Computed values

With r²SCAN, we obtain for AlB2-type magnesium diboride a compression modulus of 155 GPa. When it is measured, the bulk modulus is 142.5 GPa (ceramic, resonant ultrasound spectroscopy). Calculations on Hf$_{3}$SSe$_{2}$Te$_{3}$ (space group P3m1, no. 156) with r²SCAN yield a near-Fermi-level density of states (DOS, window half-width ≈ 0.2 eV) of 0.140 states/eV per atom. With r²SCAN, we obtain for CdHg3STe3 (space group Amm2) (+0.8% biaxial strain in the (001) plane) a strain energy of 0.488 meV per atom and an average in-plane stress (σ$_{xx}$ + σ$_{yy}$)/2 (tensile > 0) of 0.281 GPa. Calculations on LaLuAg$_{2}$Cu$_{2}$Zn$_{6}$ (space group Imm2, no. 44) ((010) in-plane biaxial strain of +0.8%) with r²SCAN yield a near-Fermi-level density of states (DOS, window half-width ≈ 0.4 eV) of 0.457 states/eV per atom, a strain energy of 1.062 meV per atom and an average in-plane stress (σ$_{xx}$ + σ$_{yy}$)/2 (tensile > 0) of 1.172 GPa. With MACE-MPA-0 (machine-learned potential), we obtain for CaCu$_{4}$In (space group F$\bar{4}$3m, no. 216) (remark: without LO-TO splitting) a highest phonon wavenumber at q = 0 (without LO–TO splitting) of 227 cm^-1. Calculations on CaMgRh$_{2}$Ge$_{2}$ (space group P$\bar{3}$m1, no. 164) with HSE yield a near-Fermi-level density of states (DOS, window half-width ≈ 0.2 eV) of 0.485 states/eV per atom. Calculations on AuGaSeS (space group C2, no. 5) with SevenNet-l3i5 (machine-learned potential) yield a compression modulus of 22 GPa. Calculations on ordered Mg$_{0.5}$Cd$_{0.5}$Se (space group Cm, no. 8) (pressure: 1 GPa) with GLLB-SC yield a calculated energy band gap of 2.98 eV. With GGA-PBEsol, we obtain for ordered Ga$_{0.2}$Al$_{0.8}$N (space group R3m, no. 160) (pressure: 2 GPa) a lowest zone-centre optic mode frequency (negative when imaginary) of 108.2 cm^-1, an average lattice thermal conductivity at 300 K of 133.1 W m⁻¹ K⁻¹, a phonon thermal conductivity κ$_{ph}$ in the plane normal to c at 300 K of 169.5 W m⁻¹ K⁻¹ and an average lattice thermal conductivity of the isotopically pure crystal at 300 K of 137.8 W m⁻¹ K⁻¹. Calculations on SnPtS$_{4}$ (space group P$\bar{3}$m1, no. 164) (pressure: 1 GPa) with HSE06+D3(BJ) yield a calculated energy band gap of 1.47 eV. With r²SCAN, we obtain for rubidium lead iodide (space group I4/mcm, no. 140) an average volume per atom of 48.0 Å3/atom. With GGA-PBEsol, we obtain for barium zincate (space group Cmcm, no. 63) (+2% biaxial (010) strain at constant perpendicular cell length) an ε$_{s}$ of 22.6.